DFT results

Crystal	Symmetry	Method	Result	expt.
rhombohedral LiCrGe2O6	R-3	r²SCAN+U	calculated direct gap Eg^dir 3.95 eV	-
SiSF8	Cmm2	HSE06+D3	calculated direct gap Eg^dir 7.03 eV; crystallographic density Dx 2.14 g/cm^3; energy relative to the most stable decomposition products 40 meV atom⁻¹	-
tetragonal K2MnV2O7	P-421m	HSE06	calculated direct gap Eg^dir 3.29 eV	-
GaAl3O6	P-1	HSE06	calculated direct gap Eg^dir 5.96 eV; calculated fundamental gap including spin–orbit effects 5.78 eV; crystallographic density Dx 4.27 g/cm^3; energy relative to the most stable decomposition products 12 meV atom⁻¹	GaAl3O6 (alloy, R-3c): band gap 7.88 eV (film, XPS energy-loss onset)
monoclinic Li2BiSbS4	P2/m	HSE06	calculated direct gap Eg^dir 1.68 eV	-
tetragonal GeO2	I4/m	HSE06	calculated direct gap Eg^dir 4.45 eV; crystallographic density Dx 5.69 g/cm^3; energy relative to the most stable decomposition products 38 meV atom⁻¹	GeO2 (phase not stated): density 4.228 g/cm³ (298 K); GeO2 (rutile, P42/mnm): band gap 4.68 eV
tetragonal Ca2BeH2F4	I-42m	r²SCAN+rVV10	calculated direct gap Eg^dir 4.26 eV	-
orthorhombic Ga2TiO5	Pnma	HSE06	calculated direct gap Eg^dir 4.34 eV; calculated fundamental gap including spin–orbit effects 4.34 eV	-
Zn2Mo3O8	P63mc	HSE06	calculated direct gap Eg^dir 2.93 eV	smallest direct gap 1.9 eV (single crystal, photoelectrochemical photocurrent spectrum)
orthorhombic YSnRuO6	Pna21	HSE06	calculated direct gap Eg^dir 2.44 eV	-
tetragonal InAl2Sb3	P-4m2	HSE06	calculated direct gap Eg^dir 1.47 eV; calculated fundamental gap including spin–orbit effects 1.24 eV	-
orthorhombic GaSeCl	Pnnm	HSE06+D3	calculated direct gap Eg^dir 3.76 eV; calculated fundamental gap including spin–orbit effects 3.65 eV; crystallographic density Dx 4.15 g/cm^3; energy relative to the most stable decomposition products -33 meV atom⁻¹	GaSeCl (phase not stated): density 3.54 g/cm³